DFT results

r2SCAN meta-GGA predicts that AlSb has a Poisson's ratio (Hill average) of 0.257, a Vickers hardness (empirical estimate) of 4.882 GPa, a longitudinal speed of sound in a polycrystal of 4.866 km/s, a transverse speed of sound in a polycrystal of 2.782 km/s and an elastic Debye temperature of 297.6 K. In the lab, AlSb (F-43m) shows a Poisson's ratio of 0.268 (isotropic average of measured elastic constants), a Knoop hardness of 4 GPa, a longitudinal speed of sound of 4.91 km/s, a transverse speed of sound of 2.84 km/s and a Debye temperature of 292 K.